DFT results

[rev-vdW-DF2] ordered PdI1.5Cl0.5 in Pc, #7: volume = 30 Å3/atom
[r²SCAN+rVV10] alpha-gallium germanium telluride: volume = 28 Å3/atom
[DFT (r2SCAN)] LuNiGe2 in Immm, #71: volume = 17 Å3/atom; vs experiment: volume 16.95 Å³/atom (293 K, diffraction)
[DFT (r2SCAN)] YNi2Sn2 in P4/nmm, #129: volume = 19 Å3/atom
[r²SCAN+rVV10] ZrI2 in Pmn21: volume = 32 Å3/atom; vs experiment: volume 31.73 Å³/atom (diffraction)
[DFT (r2SCAN)] Li2RuTaO6 in Pc, #7: volume = 10 Å3/atom
[r²SCAN+U] Lu2Cr3O12 in R32, #155: volume = 19 Å3/atom
[r²SCAN+U] Ba2VSi2O7Br in P4bm, #100: volume = 15 Å3/atom
[DFT (PBE)] NdPtAl2Si in I4mm: volume = 19 Å3/atom
[DFT (r2SCAN)] Hf3Zr2NiSn3 in P6_3/mcm, #193: volume = 21 Å3/atom
[r²SCAN+rVV10] Th3SbN3F3 in R3m, #160: volume = 18 Å3/atom
[DFT (r2SCAN)] Pd5Pb3 in C2/c: volume = 19 Å3/atom
[DFT (r2SCAN)] Ta2PdSe in C2/m, #12: volume = 17 Å3/atom
[DFT (r2SCAN)] WRe2B in Pnma, #62, no spin: volume = 13 Å3/atom
[r²SCAN+U] CsCrF3 in C2/c, #15: volume = 20 Å3/atom
[DFT (r2SCAN)] LuZrOsZn in P4/nmm, #129: volume = 19 Å3/atom